Computed values

Task: estimate the DFT-r2SCAN result for D022 titanium trialuminide.
Answer: DOS near EF (about ±0.4 eV) 0.434 states/eV per atom

Q: What does MGGAC give for a neutral Al-on-Ru antisite (next to 8 Al, 1 Ni and 5 Ru) in Ru2NiAl2 (space group I4mm) (25-atom cell)?
A: The DOS near EF (about ±0.4 eV) is 0.812 states/eV per atom.

Q: What does DFT-r2SCAN give for the (11-20) rhombohedral MgSc2Au4In surface (space group #166) (11.7-Å-thick slab)?
A: The workfunction is 4.02 eV.

Q: What does DFT-r2SCAN give for neutral antisite Sc on the Ni sublattice (4-fold site) in hexagonal ScNi6P4 (space group #187) (33-site supercell, all Δμ = 0 relative to the elemental phases)?
A: The E_f is 0.91 eV.

Task: estimate the DFT-PBEsol result for Pb incorporated on the In sublattice in cubic Cs2KInCl6 (space group #225) (1/4 substitution) (remark: doubtful: the moment doesn't fit the electron count, so bands are partly filled on this k-mesh).
Answer: total spin magnetic moment of the cell 0.733 μ_B and largest atomic spin magnetic moment 0.162 μ_B

Q: What does DFT-HSE06 give for monoclinic Ta2Ru3Rh3 (space group #6)?
A: The atomic volume is 14.3 A^3/atom.

Q: What does HSE12s give for tetragonal CsCo2Se2 (space group #139)?
A: The largest atomic spin magnetic moment is 2.365 μ_B.
As measured, CsCo2Se2 (I4/mmm) has an ordered moment of 0.52 μB (single crystal, for Co, SQUID-VSM magnetisation).

Q: What does PET-OMat-S (machine-learned potential) give for trigonal Co5Pt3Ni6 (space group #156)?
A: The C44 is 62.72 GPa and the Poisson's ratio (Hill) is 0.317.

Task: estimate the MACE-MPA-0 (machine-learned potential) result for cubic TiVRhGa (space group #216) (remark: without LO-TO splitting).
Answer: highest optical phonon frequency at Γ 247 cm^-1

Task: estimate the rVV10 result for an atomically thin sheet of rhombohedral PtPd2Te3Se3 (space group #146) (4 ML).
Answer: DOS near EF (about ±0.2 eV) 0.433 states/eV per atom

Q: What does DFT-HSE06 give for a thin (010)-oriented layer of BeZnTe2 (approximately 8 Å in thickness, {11-20}-oriented in the parent hexagonal frame, selenium in place of the outermost tellurium)?
A: The ionisation energy is 6.08 eV.

Q: What does DFT-HSE06 give for the (100) surface of KSr2RuO5 (space group Immm) (7.7 Å film) (remark: not the ground state)?
A: The computed VBM–CBM gap is 2.18 eV.

Q: What does TM give for a sheet of ZrS2IBr (space group P-1) (1 layer)?
A: The E_vac − E_CBM is 4.58 eV.

Task: estimate the DFT-PBEsol result for a thin (110)-oriented layer of TiRuRhZn (thickness of about 8 Å, with substitution of the outermost Rh by Ni) (remark: doubtful).
Answer: DOS near EF (about ±0.2 eV) 0.661 states/eV per atom

Q: What does mBEEF give for a neutral I vacancy (site 2 of 2) in tetragonal Cs2NbClI5 (space group #107) (36-atom supercell)?
A: The DOS near EF (about ±0.4 eV) is 0.707 states/eV per atom.

Q: What does DFT-r2SCAN give for cubic In6Ga2PtO8 (space group #225)?
A: The atomic volume is 14.8 A^3/atom.

Task: estimate the DFT-r2SCAN result for Hf incorporated on the Y sublattice in tetragonal YSc2Al (space group #123) (1/8 substitution).
Answer: unit-cell parameter a 4.518 angstrom, length of lattice vector c 4.555 angstrom, average of the 12 shortest interatomic distances from the doping site 3.121 angstrom and relative change in volume per atom -1.483 %

Q: What does PET-MAD-S 1.6 (machine-learned potential) give for orthorhombic Zr2TaGe6 (space group #21)?
A: The arithmetic mean of the Voigt and Reuss shear moduli is 78.20 GPa, the VRH-averaged elastic modulus E is 191.0 GPa, the Poisson's ratio (Hill) is 0.221, the polycrystalline longitudinal elastic wave velocity vl is 5.086 km s⁻¹, the polycrystalline shear wave velocity is 3.043 km s⁻¹ and the Debye temperature from elastic wave velocities is 386.4 K.

Q: What does DFT-r2SCAN give for Fr2NbBr6 (space group Fm-3m)?
A: The DOS near EF (about ±0.2 eV) is 1.313 states/eV per atom.

Task: estimate the r²SCAN+D3(BJ)-ATM result for Zr5TiGa2C2 (space group Amm2).
Answer: DOS near EF (about ±0.4 eV) 0.648 states/eV per atom and formation energy referenced to the Cmcm phases of Ti3GaC and Zr3GaC 23.63 meV atom⁻¹

Q: What does DFT-PBEsol give for Ba2CaPbSe4 (space group P2/m)?
A: The B0 is 46 GPa.

Task: estimate the DFT-r2SCAN result for a neutral Ge-on-Pd antisite (10-fold site) in Ca2Pd6Ge3 (space group P31m) (33-atom cell).
Answer: average outward displacement of the defect's nearest neighbors -0.007 angstrom and maximum atomic displacement in the host lattice 0.054 angstrom

Q: What does DFT-HSE06 give for Cd incorporated on the vanadium sublattice in cubic FeV2O4 (space group #227) (1/8 substitution) (remark: doubtful: the run may have ended in a false, metastable or unconverged electronic or spin state)?
A: The DOS near EF (about ±0.4 eV) is 0.151 states/eV per atom, the spin polarisation of the electronic states near the Fermi level is -100 % and the largest atomic spin magnetic moment is 3.681 μ_B.

Q: What does r²SCAN+D3(BJ) give for tetragonal Ca2Pt3CuGa4 (space group #115)?
A: The DOS near EF (about ±0.4 eV) is 0.456 states/eV per atom.

Q: What does DFT-PBEsol give for a neutral In vacancy (site 1 of 8) in In8P7Sb (space group R3m) (48-atom cell) (remark: doubtful: the moment doesn't fit the electron count, so bands are partly filled on this k-mesh)?
A: The computed HOMO-LUMO gap is 0.000 eV.

Task: estimate the DFT (LDA) result for the (110) surface of Sr5CaZn4 (space group P4/mmm) (5.4 Å film).
Answer: surface formation energy 0.79 J/m2

Task: estimate the DFT-r2SCAN result for the (110) tetragonal Ag4Al surface (space group #87) (4.5-Å-thick slab).
Answer: computed VBM–CBM gap 0.00 eV

Task: estimate the HISS result for the (101) surface of Pt4NiAg (space group P4/mmm) (8.0 Å film).
Answer: DOS near EF (about ±0.2 eV) 0.312 states/eV per atom, spin polarisation of the electronic states near the Fermi level -11.03 % and largest atomic spin magnetic moment 1.532 μ_B

Task: estimate the DFT-HSE06 result for cubic ZrAu2Ga (space group #225) (remark: doubtful).
Answer: DOS near EF (about ±0.2 eV) 0.274 states/eV per atom

Q: What does mTASK give for Mn incorporated on the Mo sublattice in wolframite-type magnesium molybdate (1/4 substitution)?
A: The total spin magnetic moment of the cell is 1 μ_B and the largest atomic spin magnetic moment is 2.303 μ_B.

Task: estimate the DFT-PBEsol result for a neutral In vacancy (site 1 of 2) in rhombohedral In2Al2BAs5 (space group #160) (40-atom supercell) (remark: doubtful: the moment doesn't fit the electron count, so bands are partly filled on this k-mesh).
Answer: total spin magnetic moment of the cell 0.557 μ_B and largest atomic spin magnetic moment 0.081 μ_B

Task: estimate the PET-OMat-S (machine-learned potential) result for RhCoCu2Al6 (space group P3m1).
Answer: arithmetic mean of the Voigt and Reuss shear moduli 64.22 GPa, VRH-averaged elastic modulus E 163.0 GPa, C11 201.5 GPa, C12 88.80 GPa, C13 61.05 GPa and C33 234.0 GPa